Calculated properties

formula  space group  case  observed  theory  remark  result
InTaO<sub>4</sub> (indium tantalate)  Cmmm  (100) in-plane biaxial strain of -2%  unstrained InTaO4 (P2/c): highest zone-centre phonon = 829 cm⁻¹ (powder, Raman scattering)  GGA-PBE  without LO-TO splitting  highest phonon wavenumber at q = 0 (without LO–TO splitting) 793 cm-1
Al2 O6 Pb1 Zr1  R32  -  -  GGA-PBE  -  formation energy -2.5 eV/atom
α-Sr3P2O8  R-3m  +1.6% biaxial strain in the (0001) plane, other dimensions held  -  LDA  -  softest optical mode frequency at q = 0 (negative if unstable) 45.32 cm-1; average high-frequency dielectric constant 3.201; long-wavelength index of refraction (isotropic average) 1.789; extraordinary minus ordinary refractive index 0.011
B1 Nb1 Re1  Fmmm  +1.5% uniaxial deformation along [001]  -  GGA-PBE  -  longest center-to-vertex distance in the Nb coordination polyhedron 3.085 angstrom; mean lateral strain ε<sub>lat</sub> -0.413 %
ordered Ta<sub>0.4</sub>Nb<sub>0.6</sub>C  Immm  +0.75% uniaxial deformation along [100]  -  revPBE  -  volume 11 Å3/atom
Bi2 Pb1 Te4  -  2D slab  -  PET-MAD-S 1.6 (machine-learned potential)  -  softest optical mode frequency at q = 0 (negative if unstable) 25.69 cm-1
Al6 Co1 Ni5  P2/m  (001) in-plane biaxial strain of -0.8%  -  GGA-PBE  -  a-axis lattice constant 6.382 angstrom; unit cell dimension b 2.874 angstrom; c 8.187 angstrom; density 5.955 g/cm3; nearest-neighbor distance averaged over all atoms 2.484 angstrom; minimum first-shell distance around Co 2.471 angstrom
Ag1 Nb1  P4/nmm  -  -  GGA-PBEsol  -  DOS near E<sub>F</sub> (about ±0.2 eV) 0.759 states/eV per atom
Al1 In1 O3  Cm  -  -  GGA-PBEsol  doubtful  directional harmonic mean hole mass ⟨1/m<sub>h</sub>*⟩⁻¹ 3.323 m_e
Ta2O5  Pbam  -  Ta2O5 (Pmmm): volume = 12.73 Å³/atom (diffraction)  MACE-MPA-0 (machine-learned potential)  -  volume 17 Å3/atom
Mo1 Si6 W2  C222  (100) in-plane biaxial strain of +2.4%  -  r²SCAN  without LO-TO splitting  highest phonon wavenumber at q = 0 (without LO–TO splitting) 402 cm-1
ordered NiGe<sub>0.5</sub>Si<sub>0.5</sub>  Pmm2  +2% strain along the [100] axis, no transverse cell relaxation  -  WC  -  DOS near E<sub>F</sub> (about ±0.2 eV) 0.317 states/eV per atom; average Fermi velocity 5.822 10⁵ m/s